Calculated properties

Compound  Space group  System  observed  Theory  Theoretical smallest direct gap [eV]
tetragonal PbSiC₂  #115  in the unit cell of SnSiC₂  -  HSE06@PBE  2.207
beta-gallium(II) sulfide  -  under biaxial strain of +1.6% in the (0001) plane, other dimensions fixed  unstrained GaS (P63/mmc): smallest direct gap 2.79 eV (powder, diffuse reflectance)  PBE+D2  1.301
zincblende gallium phosphide  -  in the unit cell of AlP  unstrained GaP (F-43m): smallest direct gap 2.76 eV (300 K)  GW (G0W0@PBE)  2.590
K2Te  Fm-3m  -  -  PBE0@PBE  3.616
hexagonal diamond Si  P63/mmc  -  Si (Fd-3m): smallest direct gap 3.4 eV (300 K)  hybrid DFT (HSE06)  1.850
tetragonal Sn₂HfTiO₆  #107  -  -  mBJ  2.646
SnS2  -  sheet  -  DFT (PBE)  1.808
orthorhombic MgCuP  #62  +1% biaxial strain parallel to (100)  -  hybrid DFT (HSE06)  1.463
monoclinic Cs₂BiAsO₄  #5  -  -  hybrid DFT (HSE06)  3.419
orthorhombic GaB₃N₂P₂  #44  -  -  GFN1-xTB (tight binding)  1.279
orthorhombic PZT 50/50  #38  -  -  GW (G0W0@PBE)  2.952
monoclinic WMo₃S₄Te₄  #6  -3% biaxial strain parallel to (001)  -  MS2  0.895
cubic perovskite strontium titanate  -  uniaxial strain ∥ [110]: +2%, transverse dimensions constant  unstrained SrTiO3 (perovskite, Pm-3m): smallest direct gap 3.75 eV (ellipsometry)  GW (G0W0@PBE)  3.558
rocksalt rubidium bromide  -  -  band gap 7.4 eV (rocksalt)  GW (G0W0@PBE)  6.782
MgGa2GeN4  I-4  -0.75% biaxial strain in the (001) plane  -  HSE06@PBE  3.303
Al4Se3S  P3m1  -1.5% biaxial strain in the (0001) plane  -  rev-vdW-DF2  2.416
trigonal YScAlN₃  #156  -  -  GW (G0W0@PBE)  2.308
trigonal In₂AlP₃  #156  under biaxial strain of +2% in the (112̄0) plane, other dimensions fixed  -  HSE06@PBE  1.416
rutile zinc fluoride  #136  -  band gap 7.0 eV  PBE0@PBE  6.901
Ba2ZrTiO6  P4/mmm  -  -  PBEsol+D3(BJ)  2.413
monoclinic Li₄YSbO₆  #5  -  -  DFT (LDA)  3.745
monoclinic As₄P₃Cl₃  #7  -  -  PBEsol+D3  0.682
wurtzite-derived magnesium germanium nitride  -  -1.5% biaxial strain parallel to (001)  MgGeN2 (Pna21): band gap 4.28 eV (film, optical transmittance)  HSE06@PBE  4.058
GeSi5  I-4m2  at 1 GPa  -  MS2  1.046
α-magnesium hydride  #136  at 8 GPa  -  DFT (r2SCAN)  5.502
monoclinic GaAl₂AsSb₂  #6  applied [010]–[100] shear of +1.5%  -  HSE06@PBE  1.035
tetragonal LaLuAl₂O₆  #121  at 6 GPa  -  HSE06@PBE  5.601
Se2S  C2  -3% biaxial strain in the (001) plane, other dimensions held  -  LDA (VWN)  0.758
tetragonal PbTi₂SnO₆  #123  at 3 GPa  -  hybrid DFT (HSE06)  2.289
monoclinic Hf₃Zr₃Ti₂O₁₆  #5  -1% biaxial strain parallel to (010)  -  DFT (PBEsol)  3.364
1T-hafnium diselenide  #164  -  smallest direct gap 2.02 eV (1T, reflectivity)  TASK  2.204
rutile tin dioxide  -  uniaxial strain ε = -2% along [001]  unstrained SnO2 (rutile, P42/mnm): band gap 3.5 eV  PBEsol+D3(BJ)  1.028